With GGA-PBEsol, we obtain for Cu₂Al₃ (#164) (-2% isotropic strain within the (0001) plane) a (ρλ)_c of 14.52 10⁻¹⁶ Ω m², a strain-induced change in total energy of 10.32 meV/atom and an average in-plane normal stress (+ tensile, − compressive) of -5.898 GPa.
Calculations on AlB2-type YB₂ (at p = 4 GPa) with PET-OMAD-S (machine-learned potential) (remark: without LO-TO splitting) yield a highest Γ-point phonon frequency of 641 1/cm.
With GGA-PBEsol, we obtain for rock-salt HfN (#225) (+2.4% (110) biaxial strain, out-of-plane dimension fixed) a mean distance to the closest neighbouring atom of 2.278 Å, a minimum distance from Hf to its nearest neighbors of 2.278 Å and a maximum first-shell bond length around hafnium of 2.305 Å.
Calculations on ZnTe with GGA-PBEsol yield an average electron effective mass of 0.08 m_0. Experiment gives it an electron mass of 0.12 m_e (cubic (Td), single crystal).
With GGA-PBEsol, we obtain for HfZrW₂N₄ (#119) a cell volume per atom of 10.7 Å³/atom.
Calculations on face-centered cubic Ru with GGA-PBEsol yield a D(E) averaged from about 0.4 eV below to about 0.4 eV above EF of 1.059 states/eV per atom, a Voigt–Reuss–Hill shear modulus of 205.3 GPa, a polycrystalline Young's modulus (Hill) of 513.3 GPa, a C11 of 519.7 GPa, a C12 of 254.1 GPa and a C44 of 274.9 GPa. When Ru (hcp, P63/mmc) is measured, the shear modulus is 173 GPa and the Young's modulus is 414 GPa (293 K, static).
With PET-OMAD-S (machine-learned potential), we obtain for L12 LuAl₃ a polycrystalline longitudinal elastic wave velocity vl of 4.831 km/s, an aggregate shear-wave velocity VS of 3.042 km/s and an elastic Debye temperature θD of 380.8 K.
With DFT-LDA, we obtain for MgZnO₂ (#156) a formation energy of -2.32 eV per atom.
Calculations on zinc-blende SnGe (+0.8% isotropic strain within the (001) plane) with r²SCAN yield a D(E) averaged from about 0.2 eV below to about 0.2 eV above EF of 0.016 states/eV per atom, a strain-induced change in total energy of 0.903 meV/atom and an average in-plane normal stress (+ tensile, − compressive) of 0.716 GPa.
With GGA-PBE, we obtain for tetragonal ZrH₂ (at p = 16 GPa) a cell volume per atom of 8.3 Å³/atom. As measured, ZrH2 (I4/mmm) at ambient pressure has a volume of 9.09 Å³/atom (diffraction).
Calculations on B3 AgBr with GFN1-xTB (tight binding) yield a calculated bandgap of 2.61 eV. Measurements on AgBr (Fm-3m) find a band gap of 2.5 eV (powder, UV-vis diffuse reflectance).
Calculations on NaNCO (#160) (at p = 4 GPa) with HSE06@PBE yield a calculated direct gap Eg,dir of 6.283 eV.